We ran PBEsol on L10 NiFe (P4/mmm) (+0.75% [110] uniaxial strain) (remark: without LO-TO splitting) and found that its highest optical phonon frequency at Γ is 301 cm-1.
We ran r2SCAN on 4H-Ge (P63/mmc) and found that its average volume per atom is 22.7 Å3/atom. In experiments on Ge (Fd-3m), the volume is 22.64 Å³/atom (298 K, diffraction).
We ran LDA on Co3GeTe4 (I-42m) (without spin polarization) (remark: doubtful: it includes the strain energy of another functional's geometry) and found that its energy difference ΔE relative to the calculation started from ferromagnetic (FM) order is -212.1 meV per Co atom.
When MgZnTiO4 (Cm) is calculated with r2SCAN+rVV10 (remark: doubtful: it includes the strain energy of another functional's geometry), the E_form is -2.73 eV per atom.